Computed values

formula & space group & system & method & remark & result & expt. \\
\hline
B₄PAsSb₂ & Pmm2, No. 25 & at a pressure of 3 GPa & hybrid DFT (HSE06) & - & calculated minimum direct band gap 0.903 eV & - \\
Rb3NbSeTe3 & R3m & +2.4% biaxial strain in the (0001) plane & DFT (PBEsol) & doubtful & average high-frequency dielectric constant 4.980; n_∞ (orientational average) 2.232 & - \\
TiPd₃Zn₂ & P4/mmm, No. 123 & - & GAM & - & volume 15 Å³ per atom & - \\
CaRuNiSi₂ & I4̄m2, No. 119 & fixed CaRuPtSi₂ cell & hybrid DFT (HSE06) & - & calculated bandgap 0.0 eV & - \\
Zn₂PN₃ & Cmc2₁, No. 36 & ε_[100] = -2%, uniaxial & DFT (r2SCAN) & - & maximum first-shell bond length around phosphorus 1.723 Å; average transverse strain 0.511 % & - \\
Ba₄Hf₃O₁₀ & I4/mmm, No. 139 & at a pressure of 8 GPa & hybrid DFT (HSE06) & - & calculated bandgap 5.3 eV & - \\
FeC₂N₂S₂ & C2/m, No. 12 & ε_[100] = -0.75%, uniaxial & r²SCAN+rVV10 & not the ground state & volume 16 Å³ per atom & unstrained FeC2N2S2 (C2/m): volume 16.92 Å³/atom (10 K, diffraction) \\
SiGe₅P₈ & Cc, No. 9 & - & PET-MAD-S 1.6 (machine-learned potential) & without LO-TO splitting & highest-frequency Γ mode without LO–TO splitting 513 cm⁻¹ & - \\
BaSr₂In₃Sn₃H₃ & R3, No. 146 & - & hybrid DFT (HSE06) & - & calculated bandgap 0.8 eV & - \\
IrRh & P6̄m2, No. 187 & - & r²SCAN+SOC & - & N(E) within ~0.2 eV of E_F 1.369 states/eV per atom & - \\
PtCuAl & Imm2 & - & DFT (r2SCAN) & - & λ_ep 0.308; electronic mean free path ℓ at room temperature 15.08 nm & - \\
MgLaScCd & F4̄3m, No. 216 & ε_[100] = +2%, uniaxial & DFT (r2SCAN) & - & volume 27 Å³ per atom & - \\